Computed values

1. Ni2Al3 [P-3m1], (11-20) surface, axes: 4.0 × 4.0 × 4.9 Å: r2SCAN+rVV10//rev-vdW-DF2 (remark: not checked against measurements) work function Φ 4.8 eV
2. PtAl₂(210) surface [Fm3̄m], outer planes as cut: Pt/Al2/Pt/Al2 at depths of 0.0/0.7/1.3/2.0 Å: rev-vdW-DF2 (remark: not checked against measurements) work function Φ 4.5 eV
3. Ru(0001)-(1×1)-H with H in all fcc hollows: RPBE on r2SCAN+rVV10 geometries work function Φ 4.8 eV
4. RuAl [Pm3̄m], (3 3 -1) surface, unreconstructed, vicinal to (110), lowest-energy edge termination in PBEsol at midway chemical potentials, whose least coordinated atom is Al with 7 neighbours, with 0.5 more Al atoms per period than the crystal and its terraces would have: LDA on rescaled PBEsol geometries (remark: not checked against measurements) work function Φ 4.9 eV
5. Al(465) surface [Fm3̄m], unreconstructed, vicinal to (111): RPBE on rescaled PBEsol geometries (remark: not checked against measurements) work function Φ 4.0 eV; vs measured: Al (Fm-3m): work function 4.41 eV
6. ZrSi2 [Cmcm], (130) surface, outer planes as cut: Si/Zr/Si/Si at depths of 0.0/0.1/0.3/1.7 Å, axes: 3.7 × 14.8 × 3.7 Å: rev-vdW-DF2 (remark: not checked against measurements) work function Φ 3.9 eV; vs measured: ZrSi2 (Cmcm): work function 3.95 eV
7. WAl₅(101̄2) surface [P6₃22], outer planes as cut: AlW/Al2/Al2/Al2 at depths of 0.0/0.5/1.0/1.5 Å: optB88-vdW//rev-vdW-DF2 (remark: not checked against measurements) work function Φ 4.2 eV
8. Ni₂Si(111) surface [Pnma], outer planes as cut: Ni/Ni/Si/Si at depths of 0.0/0.2/0.7/0.9 Å, axes: 5.0 × 3.7 × 7.0 Å: RPBE//rev-vdW-DF2 (remark: not checked against measurements) work function Φ 4.5 eV; vs measured: Ni2Si (Pnma): work function 4.94 eV
9. Rh(111) under 3% of biaxial tension: GGA-PBEsol work function Φ 5.2 eV
10. ZrAl₃(001) surface [I4/mmm], outer planes as cut: Al2/Zr/Al/Al2 at depths of 0.0/2.1/2.2/4.3 Å, axes: 4.0 × 4.0 × 17.3 Å: rev-vdW-DF2 (remark: not checked against measurements) work function Φ 4.4 eV; vs measured: ZrAl3 (phase not stated): work function 3.31 eV (1400 K, approximate)
11. NiSi₂(100) surface [Fm3̄m], outer planes as cut: Si2/Ni/Si2/Ni at depths of 0.0/1.4/2.7/4.1 Å: r2SCAN+rVV10//rev-vdW-DF2 (remark: not checked against measurements) work function Φ 4.9 eV; vs measured: NiSi2 (Fm-3m): work function 5.03 eV
12. W(110) with one in four surface atoms substituted by Mn: GGA-PBEsol (remark: the added element's arrangement is assumed) work function Φ 4.8 eV
13. Co(0001), with a full layer of H in fcc hollows: r2SCAN+rVV10 work function Φ 4.8 eV
14. NiSi(001) surface [Pnma], outer planes as cut: Si/Ni/Ni/Si at depths of 0.0/0.6/1.3/1.9 Å, axes: 5.2 × 3.4 × 5.6 Å: RPBE//rev-vdW-DF2 (remark: not checked against measurements) work function Φ 4.4 eV; vs measured: NiSi (Pnma): work function 4.82 eV
15. HfSi [Pnma], (011) surface, outer planes as cut: Si2/Hf2/Hf2/Si2 at depths of 0.0/0.8/1.6/2.4 Å, axes: 6.9 × 3.8 × 5.2 Å: rev-vdW-DF2 (remark: not checked against measurements) work function Φ 4.5 eV
16. Ta(110) under 1.5% of biaxial tension: GGA-PBEsol work function Φ 4.8 eV
17. ScSi(111) surface [Cmcm], outer planes as cut: Si/Si/Sc/Sc at depths of 0.0/1.7/1.9/2.5 Å, axes: 4.0 × 9.9 × 3.7 Å: rev-vdW-DF2 (remark: not checked against measurements) work function Φ 5.1 eV
18. Ag [Fm-3m], cleavage through a sheet of Ge on Ag sites in the (111) plane, 3.42 Ge per nm² or 1 per 4 primitive cells of the plane, neutral cell, cut between atomic planes 2.37 Å apart, with Ge on the relaxed surface after cleaving: r²SCAN work function Φ (of the face with Ge) 4.5 eV
19. TiSi₂(111) surface [Fddd], outer planes as cut: Ti/Ti/Si/Si at depths of 0.0/0.9/1.3/2.2 Å, axes: 4.8 × 8.3 × 8.5 Å: RPBE//rev-vdW-DF2 (remark: not checked against measurements) work function Φ 3.0 eV; vs measured: TiSi2 (Fddd): work function 3.95 eV
20. CuAl(310) surface [C2/m], outer planes as cut: Al/Cu/Al/Cu at depths of 0.0/0.3/0.7/0.9 Å, axes: 12.1 × 4.1 × 6.9 Å: optB88-vdW//rev-vdW-DF2 (remark: not checked against measurements) work function Φ 4.7 eV
21. NbSi₂(101̄0) surface [P6₄22], outer planes as cut: Si2/Nb/Si2/Si at depths of 0.0/0.7/1.3/2.0 Å: RPBE//rev-vdW-DF2 (remark: not checked against measurements) work function Φ 4.5 eV; vs measured: NbSi2 (P6222): work function 4.2 eV
22. WSi2, (210) surface, C11b structure, unreconstructed, vicinal to (110): GGA-PBEsol (remark: not checked against measurements) work function Φ 4.7 eV
23. pseudomorphic cobalt film two atomic layers thick on (111)-oriented copper: GGA-PBEsol (remark: the added element's arrangement is assumed) work function Φ 5.0 eV
24. Ir(111) surface: r2SCAN+rVV10 work function Φ 5.6 eV
25. TaSi2 [P6422], (10-12) surface, outer planes as cut: Si2/Si/TaSi/Ta at depths of 0.0/0.5/0.9/1.3 Å: rev-vdW-DF2 (remark: not checked against measurements) work function Φ 4.9 eV; vs measured: TaSi2 (P6222): work function 4.71 eV (298 K)
26. MoSi₂(211) surface [I4/mmm], outer planes as cut: Mo/Si/Si/Mo at depths of 0.0/0.5/0.9/1.4 Å, axes: 3.2 × 3.2 × 7.9 Å: rev-vdW-DF2 (remark: not checked against measurements) work function Φ 4.0 eV; vs measured: MoSi2 (I4/mmm): work function 4.73 eV
27. CuAl₂(310) surface [I4/mcm], outer planes as cut: Al/Al/Cu2/Al at depths of 0.0/0.1/0.4/0.6 Å, axes: 6.0 × 6.0 × 4.9 Å: r2SCAN+rVV10//rev-vdW-DF2 (remark: not checked against measurements) work function Φ 4.5 eV
28. clean Mo(110) surface: r2SCAN on r2SCAN+rVV10 geometries work function Φ 4.6 eV
29. TiSi(111) surface [Pnma], outer planes as cut: Ti/Ti/Si/Ti at depths of 0.0/0.3/0.5/0.7 Å, axes: 6.5 × 3.6 × 5.0 Å: RPBE//rev-vdW-DF2 (remark: not checked against measurements) work function Φ 3.2 eV
30. NbAl₃(100) surface [I4/mmm], axes: 3.8 × 3.8 × 8.6 Å: optB88-vdW//rev-vdW-DF2 (remark: not checked against measurements) work function Φ 4.5 eV
31. CoSi(310) surface [P2₁3], outer planes as cut: Co/Si/Co/Co at depths of 0.0/0.3/0.4/0.5 Å: rev-vdW-DF2 (remark: not checked against measurements) work function Φ 4.7 eV; vs measured: CoSi (P213): work function 4.87 eV (polycrystal)
32. IrSi(101) surface [Pnma], outer planes as cut: Ir2/Si/Si/Si at depths of 0.0/0.2/0.7/1.7 Å, axes: 5.6 × 3.3 × 6.3 Å: optB88-vdW//rev-vdW-DF2 (remark: not checked against measurements) work function Φ 5.0 eV; vs measured: IrSi (Pnma): work function 5.08 eV (photoemission in UHV)